With r2SCAN+rVV10, we obtain for SrLaMgTaO6 in Pc, monoclinic a highest vibration at Γ, without the longitudinal shift of 792 cm⁻¹, a strongest Raman line between 700 and 1400 cm⁻¹ of 792 cm⁻¹, a scattering efficiency of the strongest Raman line between 700 and 1400 cm⁻¹ of 94.8 10⁻⁹ per cm and steradian, a share of the strongest Raman line between 700 and 1400 cm⁻¹ in the spectrum's area of 17 % and a scattering efficiency of all the Raman lines between 700 and 1400 cm⁻¹, longitudinal ones aside of 94.9 10⁻⁹ per cm and steradian.
With r2SCAN+U, we obtain for strontium copper oxide (Sr2Cu3O5) in Cmmm, orthorhombic a highest vibration at Γ, without the longitudinal shift of 600 cm⁻¹, a share of the strongest infrared line in the strength of all of 29 %, a strength of the strongest infrared line of 1636 km/mol per formula unit, a strength per volume of all the infrared lines of 43.13 km/mol per Å³ and a frequency of the strongest infrared line of 553 cm⁻¹.
With r2SCAN, we obtain for cesium gadolinium copper sulfide (Cs2Gd4Cu4S9) in C2/m, monoclinic a highest vibration at Γ, without the longitudinal shift of 321 cm⁻¹, a share of the strongest infrared line in the strength of all of 22 %, a strength of the strongest infrared line of 1393 km/mol per formula unit, a strength per volume of all the infrared lines of 14.38 km/mol per Å³ and a frequency of the strongest infrared line of 213 cm⁻¹.
With r2SCAN, we obtain for vanadium aluminum boride (V2AlB6) in P6/mmm, hexagonal a highest vibration at Γ, without the longitudinal shift of 939 cm⁻¹, a lowest optical vibration of 166 cm⁻¹ and a root-mean-square frequency of the vibrations of 547 cm⁻¹.
Calculations on tantalum vanadium oxide (TaVO4) in I41md, tetragonal with r2SCAN+U yield a highest vibration at Γ, without the longitudinal shift of 853 cm⁻¹, a share of the strongest infrared line in the strength of all of 21 %, a strength of the strongest infrared line of 1868 km/mol per formula unit, a strength per volume of all the infrared lines of 132.81 km/mol per Å³ and a frequency of the strongest infrared line of 504 cm⁻¹.
With r2SCAN, we obtain for erbium niobate in C2/c, monoclinic a highest vibration at Γ, without the longitudinal shift of 814 cm⁻¹, a strongest Raman line between 700 and 1400 cm⁻¹ of 814 cm⁻¹, a scattering efficiency of the strongest Raman line between 700 and 1400 cm⁻¹ of 401.5 10⁻⁹ per cm and steradian, a share of the strongest Raman line between 700 and 1400 cm⁻¹ in the spectrum's area of 31 % and a scattering efficiency of all the Raman lines between 700 and 1400 cm⁻¹, longitudinal ones aside of 417.6 10⁻⁹ per cm and steradian.
Calculations on juangodoyite Na2Cu(CO3)2 with r2SCAN+U yield a highest vibration at Γ, without the longitudinal shift of 1552 cm⁻¹, a share of the strongest infrared line in the strength of all of 33 %, a strength of the strongest infrared line of 2087 km/mol per formula unit, a strength per volume of all the infrared lines of 49.94 km/mol per Å³ and a frequency of the strongest infrared line of 1352 cm⁻¹.
With r2SCAN+U, we obtain for copper vanadium oxide (Cu11V6O26) in P-1, triclinic a highest vibration at Γ, without the longitudinal shift of 959 cm⁻¹, a share of the strongest infrared line in the strength of all of 12 %, a strength of the strongest infrared line of 4266 km/mol per formula unit and a strength per volume of all the infrared lines of 71.61 km/mol per Å³.
With r2SCAN, we obtain for scandium hafnium nitride (ScHf3N4) in Pm-3m, cubic a highest vibration at Γ, without the longitudinal shift of 510 cm⁻¹, a lowest optical vibration of 150 cm⁻¹ and a frequency of Sc in step with its own copies of 297.7 cm⁻¹.
Experiment gives TmVO4 (I41/amd) a highest zone-centre phonon of 894 cm⁻¹ (Raman). With r2SCAN, we obtain for scheelite thulium vanadate a highest vibration at Γ, without the longitudinal shift of 848 cm⁻¹, a strongest Raman line between 700 and 1400 cm⁻¹ of 848 cm⁻¹, a scattering efficiency of the strongest Raman line between 700 and 1400 cm⁻¹ of 742.3 10⁻⁹ per cm and steradian, a share of the strongest Raman line between 700 and 1400 cm⁻¹ in the spectrum's area of 41 % and a scattering efficiency of all the Raman lines between 700 and 1400 cm⁻¹, longitudinal ones aside of 852.1 10⁻⁹ per cm and steradian.
With r2SCAN, we obtain for strontium aluminum niobate in Fm-3m, cubic a highest vibration at Γ, without the longitudinal shift of 849 cm⁻¹, a strongest Raman line between 700 and 1400 cm⁻¹ of 849 cm⁻¹, a scattering efficiency of the strongest Raman line between 700 and 1400 cm⁻¹ of 294.3 10⁻⁹ per cm and steradian, a share of the strongest Raman line between 700 and 1400 cm⁻¹ in the spectrum's area of 51 % and a scattering efficiency of all the Raman lines between 700 and 1400 cm⁻¹, longitudinal ones aside of 294.3 10⁻⁹ per cm and steradian.
In the lab, Bi7O5F11 (C2) shows a highest zone-centre phonon of 595 cm⁻¹ (Raman spectroscopy). Calculations on Bi7O5F11 in C2, monoclinic with r2SCAN yield a highest vibration at Γ, without the longitudinal shift of 595 cm⁻¹, a strongest Raman line between 120 and 400 cm⁻¹ of 155 cm⁻¹, a scattering efficiency of the strongest Raman line between 120 and 400 cm⁻¹ of 124.6 10⁻⁹ per cm and steradian, a share of the strongest Raman line between 120 and 400 cm⁻¹ in the spectrum's area of 16 % and a scattering efficiency of all the Raman lines between 120 and 400 cm⁻¹, longitudinal ones aside of 649.6 10⁻⁹ per cm and steradian.
Calculations on lutetium zirconium oxide (Lu2ZrO5) in C2/c, monoclinic with r2SCAN yield a highest vibration at Γ, without the longitudinal shift of 707 cm⁻¹, a strongest Raman line between 120 and 400 cm⁻¹ of 394 cm⁻¹, a scattering efficiency of the strongest Raman line between 120 and 400 cm⁻¹ of 27.7 10⁻⁹ per cm and steradian, a share of the strongest Raman line between 120 and 400 cm⁻¹ in the spectrum's area of 8 % and a scattering efficiency of all the Raman lines between 120 and 400 cm⁻¹, longitudinal ones aside of 94.8 10⁻⁹ per cm and steradian.
With r2SCAN+rVV10, we obtain for cadmium selenite in Pnma, orthorhombic a highest vibration at Γ, without the longitudinal shift of 792 cm⁻¹, a scattering efficiency of the strongest Raman line between 120 and 400 cm⁻¹ of 57.7 10⁻⁹ per cm and steradian, a share of the strongest Raman line between 120 and 400 cm⁻¹ in the spectrum's area of 7 % and a scattering efficiency of all the Raman lines between 120 and 400 cm⁻¹, longitudinal ones aside of 239.1 10⁻⁹ per cm and steradian.
Calculations on ordered Mg0.2Hg0.4Cd0.4Te in I-4m2, tetragonal with r2SCAN yield a highest vibration at Γ, without the longitudinal shift of 264 cm⁻¹.
With r2SCAN, we obtain for TiVC2 in R-3m a highest vibration at Γ, without the longitudinal shift of 747 cm⁻¹.
Calculations on silver copper iron oxide (Ag2CuFeO4) in P2/m, monoclinic with r2SCAN+U yield a highest vibration at Γ, without the longitudinal shift of 613 cm⁻¹, a share of the strongest infrared line in the strength of all of 38 %, a strength of the strongest infrared line of 1629 km/mol per formula unit, a strength per volume of all the infrared lines of 44.60 km/mol per Å³ and a frequency of the strongest infrared line of 387 cm⁻¹.
Calculations on calcium tantalum oxide (Ca4Ta2O9) in P-3c1, trigonal with r2SCAN yield a highest vibration at Γ, without the longitudinal shift of 776 cm⁻¹, a scattering efficiency of the strongest Raman line between 120 and 400 cm⁻¹ of 44.2 10⁻⁹ per cm and steradian, a share of the strongest Raman line between 120 and 400 cm⁻¹ in the spectrum's area of 13 % and a scattering efficiency of all the Raman lines between 120 and 400 cm⁻¹, longitudinal ones aside of 185.5 10⁻⁹ per cm and steradian.
Calculations on idealized high-cristobalite gallium phosphate (window: 770 1250) with PBEsol yield a highest vibration at Γ, without the longitudinal shift of 1161 cm⁻¹.
Calculations on intermetallic NaAg3Ga2 in P6/mmm, hexagonal with r2SCAN yield a highest vibration at Γ, without the longitudinal shift of 208 cm⁻¹, a lowest optical vibration of 43 cm⁻¹ and a frequency of Na in step with its own copies of 123.8 cm⁻¹.
Calculations on intermetallic NaAg3Al2 in P6/mmm, hexagonal with r2SCAN yield a highest vibration at Γ, without the longitudinal shift of 302 cm⁻¹, a lowest optical vibration of 47 cm⁻¹ and a frequency of Na in step with its own copies of 136.5 cm⁻¹.
When CaF2 (fluorite, Fm-3m) is measured, the highest zone-centre phonon is 320 cm⁻¹ (Raman spectroscopy). With rev-vdW-DF2, we obtain for cotunnite-type calcium fluoride a highest vibration at Γ, without the longitudinal shift of 417 cm⁻¹.
With r2SCAN, we obtain for potassium triniobate in Cmcm, orthorhombic a highest vibration at Γ, without the longitudinal shift of 993 cm⁻¹, a scattering efficiency of the strongest Raman line between 700 and 1400 cm⁻¹ of 227.9 10⁻⁹ per cm and steradian, a share of the strongest Raman line between 700 and 1400 cm⁻¹ in the spectrum's area of 14 % and a scattering efficiency of all the Raman lines between 700 and 1400 cm⁻¹, longitudinal ones aside of 431.3 10⁻⁹ per cm and steradian.
Calculations on lanthanum zinc germanide (LaZnGe2) in P21/m, monoclinic with r2SCAN yield a highest vibration at Γ, without the longitudinal shift of 241 cm⁻¹, a lowest optical vibration of 34 cm⁻¹ and a frequency of La in step with its own copies of 87.8 cm⁻¹.